Calculated properties

intermetallic TiCr5Ga2 in P-4m2 by DFT-PBEsol -> bulk elastic modulus 213 GPa
Sr3Fe2O5 in Immm, at 2 GPa by DFT-r2SCAN -> volume 14.0 Å³/atom
MgMnTeO6 in P312 by DFT-PBEsol (remark: not the ground state) -> volume 10.8 Å³/atom
InGa5P3Sb3 in P3m1 by DFT-r2SCAN -> formation energy from the elements -0.24 eV atom⁻¹
TiSn3O8 (titanium tin oxide) in Immm by MACE-MPA-0+D3(BJ) (machine-learned potential) -> Γ-point frequency of the computational cell's topmost phonon branch 742.1 1/cm, energy relative to the composition-weighted average of SnO2 and TiO2 in their P42/mnm forms 26.14 meV/atom
Cd5ZnSe3Te3 in P3m1 by DFT-PBEsol -> volume 30.0 Å³/atom
Sc3ZnO (scandium zinc oxide) in P6_3/m by DFT-r2SCAN (remark: doubtful) -> room-temperature resistivity 174.3 μΩ·cm
Ag2CdSiS4 in Pmn21, +1.6% biaxial strain in the (010) plane by mTASK -> calculated lowest direct band-gap energy E_dir 2.661 eV [lab value: unstrained Ag2CdSiS4 (Pmn21): band gap 2.56 eV (powder, diffuse reflectance)]